According to a learned potential, harmonic, on a structure that the potential relaxed and DFT didn't, cubic In₄Pt₄K₃ [I-43m, cubic] has a minimum optical mode frequency at Γ from a machine-learning force field (MLFF, imaginary modes negative) of 48 cm^-1, a MLIP highest zone-center phonon frequency without the non-analytical correction of 220 cm^-1, a MLIP-predicted frequency of the softest cell-doubling mode (negative for an unstable mode) of 36 cm^-1, an imaginary soft-mode frequency from an ML potential (most negative value, 0 if none) of 0 cm^-1, a highest phonon wavenumber calculated with a machine-learning force field of 220 cm^-1 and an average phonon frequency from a machine-learning interatomic potential of 110 cm^-1.

According to a learned potential, harmonic, on a structure that the potential relaxed and DFT didn't, Sc2SiO5 [C2/c] has a minimum optical mode frequency at Γ from a machine-learning force field (MLFF, imaginary modes negative) of 124 cm^-1, a MLIP highest zone-center phonon frequency without the non-analytical correction of 1010 cm^-1, a MLIP-predicted frequency of the softest cell-doubling mode (negative for an unstable mode) of 71 cm^-1, an imaginary soft-mode frequency from an ML potential (most negative value, 0 if none) of 0 cm^-1, a highest phonon wavenumber calculated with a machine-learning force field of 1084 cm^-1 and an average phonon frequency from a machine-learning interatomic potential of 461 cm^-1.

At the a learned potential, harmonic, on a structure that the potential relaxed and DFT didn't level, monoclinic ZrY₃O₆ [P2₁/m, monoclinic] shows a minimum optical mode frequency at Γ from a machine-learning force field (MLFF, imaginary modes negative) of 58 cm^-1, a MLIP highest zone-center phonon frequency without the non-analytical correction of 616 cm^-1, a MLIP-predicted frequency of the softest cell-doubling mode (negative for an unstable mode) of -212 cm^-1, an imaginary soft-mode frequency from an ML potential (most negative value, 0 if none) of -212 cm^-1 and a highest phonon wavenumber calculated with a machine-learning force field of 616 cm^-1.

At the a learned potential, harmonic, on a structure that the potential relaxed and DFT didn't level, orthorhombic In₂La₅ [Ibam, orthorhombic] shows a minimum optical mode frequency at Γ from a machine-learning force field (MLFF, imaginary modes negative) of 21 cm^-1, a MLIP highest zone-center phonon frequency without the non-analytical correction of 136 cm^-1, a MLIP-predicted frequency of the softest cell-doubling mode (negative for an unstable mode) of 16 cm^-1, an imaginary soft-mode frequency from an ML potential (most negative value, 0 if none) of 0 cm^-1, a highest phonon wavenumber calculated with a machine-learning force field of 139 cm^-1 and an average phonon frequency from a machine-learning interatomic potential of 79 cm^-1.

According to a learned potential, harmonic, on a structure that the potential relaxed and DFT didn't, monoclinic Hf₁₆CaBa₁₅O₄₈ [Cm, monoclinic] (element: Ca) has a minimum optical mode frequency at Γ from a machine-learning force field (MLFF, imaginary modes negative) of 42 cm^-1, a MLIP highest zone-center phonon frequency without the non-analytical correction of 835 cm^-1, an imaginary soft-mode frequency from an ML potential (most negative value, 0 if none) of 0 cm^-1, a highest phonon wavenumber calculated with a machine-learning force field of 835 cm^-1, an average phonon frequency from a machine-learning interatomic potential of 287 cm^-1 and an upper-to-lower edge frequency ratio of the lowest phonon band gap (machine-learning potential, 1 if no gap) of 1.2.

According to a learned potential, harmonic, on a structure that the potential relaxed and DFT didn't, monoclinic WPb₂O₅ [C2/m, monoclinic] has a minimum optical mode frequency at Γ from a machine-learning force field (MLFF, imaginary modes negative) of 32 cm^-1, a MLIP highest zone-center phonon frequency without the non-analytical correction of 939 cm^-1, a MLIP-predicted frequency of the softest cell-doubling mode (negative for an unstable mode) of 15 cm^-1, an imaginary soft-mode frequency from an ML potential (most negative value, 0 if none) of 0 cm^-1, a highest phonon wavenumber calculated with a machine-learning force field of 941 cm^-1 and an average phonon frequency from a machine-learning interatomic potential of 296 cm^-1. When WPb2O5 (C2/m) is measured, the highest zone-centre phonon is 923 cm⁻¹ (powder, Raman and infrared spectroscopy).

At the a learned potential, harmonic, on a structure that the potential relaxed and DFT didn't level, tetragonal In₂Ba₃O₅Te [P4/mmm, tetragonal] shows a minimum optical mode frequency at Γ from a machine-learning force field (MLFF, imaginary modes negative) of 54 cm^-1, a MLIP highest zone-center phonon frequency without the non-analytical correction of 729 cm^-1, a MLIP-predicted frequency of the softest cell-doubling mode (negative for an unstable mode) of 29 cm^-1, an imaginary soft-mode frequency from an ML potential (most negative value, 0 if none) of 0 cm^-1, a highest phonon wavenumber calculated with a machine-learning force field of 758 cm^-1 and an average phonon frequency from a machine-learning interatomic potential of 225 cm^-1.

At the a learned potential, harmonic, on a structure that the potential relaxed and DFT didn't level, SnNb(PO4)3 [R3c] shows a minimum optical mode frequency at Γ from a machine-learning force field (MLFF, imaginary modes negative) of -52 cm^-1, a MLIP highest zone-center phonon frequency without the non-analytical correction of 1324 cm^-1, a MLIP-predicted frequency of the softest cell-doubling mode (negative for an unstable mode) of -29 cm^-1, an imaginary soft-mode frequency from an ML potential (most negative value, 0 if none) of -52 cm^-1 and a highest phonon wavenumber calculated with a machine-learning force field of 1324 cm^-1.

According to a learned potential, harmonic, on a structure that the potential relaxed and DFT didn't, wurtz-stannite HgCu₂SiS₄ (element: Hg) has a minimum optical mode frequency at Γ from a machine-learning force field (MLFF, imaginary modes negative) of 34 cm^-1, a MLIP highest zone-center phonon frequency without the non-analytical correction of 544 cm^-1, a MLIP-predicted frequency of the softest cell-doubling mode (negative for an unstable mode) of 33 cm^-1, an imaginary soft-mode frequency from an ML potential (most negative value, 0 if none) of 0 cm^-1, a highest phonon wavenumber calculated with a machine-learning force field of 561 cm^-1 and an average phonon frequency from a machine-learning interatomic potential of 228 cm^-1.

At the a learned potential, harmonic, on a structure that the potential relaxed and DFT didn't level, trigonal BaLi₂Te₂ [P-3m1, trigonal] shows a minimum optical mode frequency at Γ from a machine-learning force field (MLFF, imaginary modes negative) of 72 cm^-1, a MLIP highest zone-center phonon frequency without the non-analytical correction of 318 cm^-1, a MLIP-predicted frequency of the softest cell-doubling mode (negative for an unstable mode) of 33 cm^-1, an imaginary soft-mode frequency from an ML potential (most negative value, 0 if none) of 0 cm^-1, a highest phonon wavenumber calculated with a machine-learning force field of 357 cm^-1 and an average phonon frequency from a machine-learning interatomic potential of 157 cm^-1.

According to a learned potential, harmonic, on a structure that the potential relaxed and DFT didn't, trigonal Zr₅MnBa₂₄O₃₆ [P-3, trigonal] has a minimum optical mode frequency at Γ from a machine-learning force field (MLFF, imaginary modes negative) of 49 cm^-1, a MLIP highest zone-center phonon frequency without the non-analytical correction of 590 cm^-1, a MLIP-predicted frequency of the softest cell-doubling mode (negative for an unstable mode) of 31 cm^-1, an imaginary soft-mode frequency from an ML potential (most negative value, 0 if none) of 0 cm^-1, a highest phonon wavenumber calculated with a machine-learning force field of 590 cm^-1 and an average phonon frequency from a machine-learning interatomic potential of 241 cm^-1.

According to a learned potential, harmonic, on a structure that the potential relaxed and DFT didn't, tetragonal Zr₄LaCa₂LiAs₈O₃₂ [I-42m, tetragonal] (element: Li) has a minimum optical mode frequency at Γ from a machine-learning force field (MLFF, imaginary modes negative) of 65 cm^-1, a MLIP highest zone-center phonon frequency without the non-analytical correction of 971 cm^-1, a MLIP-predicted frequency of the softest cell-doubling mode (negative for an unstable mode) of 47 cm^-1, an imaginary soft-mode frequency from an ML potential (most negative value, 0 if none) of 0 cm^-1, a highest phonon wavenumber calculated with a machine-learning force field of 994 cm^-1 and an average phonon frequency from a machine-learning interatomic potential of 413 cm^-1.